As measured, Cd (P63/mmc) at ambient pressure has a volume of 21.59 Å³/atom (diffraction). PBEsol gives hcp cadmium [P6_3/mmc] (at p = 3 GPa) (remark: doubtful: the k-mesh, or the interpolation on it, may be too coarse) a volume of 19.9 Å³ per atom.
r2SCAN gives Al3GaMn [Imma] (ferromagnetic) (remark: doubtful) a volume of 15.7 Å³ per atom.
r²SCAN+D3(BJ) gives C4H5Br3O3 [P-1] (at p = 6 GPa) a volume of 10.7 Å³ per atom.
r2SCAN gives Hg5Se3Te2 [Imm2] a volume of 31.9 Å³ per atom.
r2SCAN gives InAgIrMg [P-42m] a volume of 17.1 Å³ per atom.
r2SCAN predicts that Pt4Mo [I4/m] (-1.2% isotropic strain within the (001) plane) has a volume of 15.1 Å³ per atom.
r2SCAN predicts that Ag3InAl2Se6 [I-42d] has a volume of 25.7 Å³ per atom.
PET-OMat-S (machine-learned potential) gives ordered LaPd2Ga0.5Al1.5 [P-4m2] a volume of 20.0 Å³ per atom.
r2SCAN predicts that ZnCaBaSe3 [P1] (P1 ordering, 67% unlike pairs) has a volume of 28.8 Å³ per atom.
As measured, Cd3PCl3 (P-3m1) has a volume of 25.71 Å³/atom (diffraction). PBEsol gives Cd3PCl3 [Pm] a volume of 30.2 Å³ per atom.
When C6H6N2O2S (P-1) is measured, the volume is 10.93 Å³/atom (293 K, diffraction). r²SCAN+rVV10 gives C6H6N2O2S [P-1] a volume of 10.0 Å³ per atom.
r2SCAN gives BiCoZr3 [P2_1/m] a volume of 21.2 Å³ per atom.
PBEsol predicts that Ge4Si3C [R3m] (+3% biaxial strain in the (11-20) plane) has a volume of 19.7 Å³ per atom.
rVV10 predicts that TiSnSSe3 [Pm] has a volume of 24.6 Å³ per atom.
rigid-ion Morse (force field) gives Ba2TiSnO6 [P4/mmm] (P4/mmm order with 33% unlike pairs) a volume of 13.4 Å³ per atom.
As measured, C7H5F2NO (P21) has a volume of 10.34 Å³/atom (123 K, diffraction). LDA gives C7H5F2NO [P2_1] a volume of 9.1 Å³ per atom.
PBEsol predicts that ordered Hf0.5Zr0.25Ti0.25O2 [C2/m] has a volume of 11.9 Å³ per atom.
PET-OMAD-S (machine-learned potential) predicts that TaV3Cu2 [C2/m] has a volume of 13.2 Å³ per atom.
HSE06 gives BiRhSe [P2_13] (+2% isotropic strain within the (111) plane) a volume of 21.3 Å³ per atom.
PET-OMat-S (machine-learned potential) gives Ga2Ca3O6 [I4/mmm] (-2% uniaxial strain parallel to [100]) a volume of 12.7 Å³ per atom.
HSE06 gives Ag2CoSc3 [Cmmm] (+2.4% isotropic strain within the (001) plane) a volume of 18.8 Å³ per atom.
r²SCAN+D3(BJ) predicts that C3H5AuFN [P2_1/m] has a volume of 10.3 Å³ per atom.
PET-MAD-S 1.6 (machine-learned potential) gives Sr2AuZn [P21/m] (-0.75% biaxial strain in the (001) plane) a volume of 29.9 Å³ per atom.
SOGGA11 gives RuV7 [I4/mmm] a volume of 14.0 Å³ per atom.
SevenNet-0 (machine-learned potential) gives LiYbRhSb [F-43m] a volume of 18.1 Å³ per atom.
revTPSS gives Ruddlesden-Popper Sr2SnO4 [I4/mmm] a volume of 15.1 Å³ per atom.
HSE06 predicts that SbSO [I4/mmm] has a volume of 17.2 Å³ per atom.
When Sn2Rh (I4/mcm) is measured, the volume is 19.37 Å³/atom (diffraction). PBEsol gives Sn2Rh [Fm-3m] a volume of 21.0 Å³ per atom.
PBEsol predicts that GaAu2Sb2 [Cmc2_1] has a volume of 23.4 Å³ per atom.
TPSS gives ZrVCN [R3m] a volume of 10.7 Å³ per atom.
r2SCAN predicts that ZrAlAgTe4 [I-4] has a volume of 34.9 Å³ per atom.
PBEsol predicts that SmKTe2 [R-3m] has a volume of 36.1 Å³ per atom.